DFT results

We ran HSE06+D3(BJ) on Se8 Sn3 Zr1 [P2/m, monoclinic] (remark: doubtful) and found that its calculated smallest direct gap is 0.824 eV.
When theta-TaN [P-6m2] (+1.5% biaxial strain in the (10-10) plane, other dimensions held) is calculated with DFT (r2SCAN) (remark: without LO-TO splitting), the top optical phonon is 510 cm-1.
We ran DFT (PBEsol) on AlB2-type TiB$_{2}$ and found that its volume is 8.4 Å³/atom. Experimentally, TiB2 (P6/mmm) has a volume of 8.55 Å³/atom (diffraction).
When C3 Cr2 Ta2 [C2/m, monoclinic] (under biaxial strain of +3% in the (010) plane, other dimensions fixed) is calculated with SevenNet-l3i5 (machine-learned potential), the energy relative to the unstrained cell is 31.49 meV/atom and the mean in-plane stress, positive in tension is 14.03 GPa.
When Au2 Ba1 Ga2 Sn4 Sr1 [Amm2, orthorhombic] is calculated with PET-OMat-S (machine-learned potential), the energy of formation is -0.53 eV/atom.
When Hg4 Pb1 Se4 Te1 [I-4m2, tetragonal] is calculated with rev-vdW-DF2 (remark: doubtful: it includes the strain energy of another functional's geometry), the energy of formation is -0.13 eV/atom.
We ran r²SCAN+SOC on P2 W1 [Cmc2$_{1}$, orthorhombic] (ε$_{biax}$ = +1% in the (001) plane) and found that its volume is 15.0 Å³/atom. In the lab, unstrained P2 W1 (Cmc21) shows a volume of 14.64 Å³/atom (diffraction).
We ran DFT (PBEsol) on Al1 F6 Rh1 [R-3, rhombohedral] and found that its energy of formation is -2.50 eV/atom.
When Al1 Ge1 P1 [P3m1, trigonal] is calculated with DFT (r2SCAN), the volume is 21.3 Å³/atom.
We ran DD-RSH-CAM on cinnabar-phase CdTe (uniaxial [1-100] strain of +0.5%) and found that its calculated band gap is 0.98 eV. Experimentally, unstrained CdTe (F-43m) has a band gap of 1.45 eV (bulk).
When Ga2 Mg1 Sr1 Zn1 [I-4m2, tetragonal] (external pressure of 2 GPa) is calculated with DFT (r2SCAN), the lowest optical phonon at the zone centre (negative if imaginary) is 99.38 cm⁻¹.
When Cd4 Hg1 S2 Se3 [R3m, rhombohedral] is calculated with hybrid DFT (HSE06), the calculated smallest direct gap is 0.958 eV.
When As3 Cd1 Ge1 In2 Sb1 [Cm, monoclinic] (uniaxial [010] strain of +0.75%) is calculated with DFT (r2SCAN), the longest distance from Sb to its first shell of neighbours is 2.806 Å and the mean transverse strain is -0.216 %.
When NbOsBi [F-43m] is calculated with DFT (r2SCAN), the density is 12.97 g/cm³, the mean distance to the nearest neighbour is 2.735 Å, the lattice constant a is 6.316 Å and the mean distance from the Bi site to its 4 nearest neighbours is 2.735 Å.
When S2 Te2 W1 Zr1 [P3m1, trigonal] is calculated with rVV10, the bulk modulus is 39 GPa.
We ran DFT (r2SCAN) on Co4 Pt1 Ti1 [F-43m, cubic] (remark: doubtful) and found that its calculated band gap is 0.00 eV.
We ran rVV10 on ordered NbSe$_{0.75}$S$_{1.25}$ [Cm, monoclinic] and found that its volume is 21.0 Å³/atom.
We ran hybrid DFT (HSE06) on pyrite-type SiAs$_{2}$ and found that its density of states within about 0.4 eV of the Fermi level is 0.122 states/eV per atom.
When Hf2 S1 Se5 Zr1 [P3m1, trigonal] is calculated with HISS, the calculated band gap is 1.32 eV.
We ran DFT (r2SCAN) on L21 MnNi$_{2}$Sb and found that its lowest optical phonon at the zone centre (negative if imaginary) is 116.0 cm⁻¹.
We ran DFT (r2SCAN) on La2PtGe [Amm2] and found that its volume is 26.5 Å³/atom.
When VPt [P21/m] (on the lattice of VNi) is calculated with CHGNet 0.3.0 (machine-learned potential), the lowest optical phonon at the zone centre (negative if imaginary) is 62.19 cm⁻¹.
When In1 Nb1 O4 [Pnc2, orthorhombic] (ε$_{biax}$ = -1.2% in the (001) plane) is calculated with DFT (r2SCAN), the volume is 12.0 Å³/atom. Experiment gives unstrained In1 Nb1 O4 (P2/c) a volume of 11.96 Å³/atom (diffraction).
We ran GAM on Ag1 Au1 Pd1 Y1 [I-4m2, tetragonal] (remark: doubtful: it includes the strain energy of another functional's geometry) and found that its energy of formation is -0.41 eV/atom.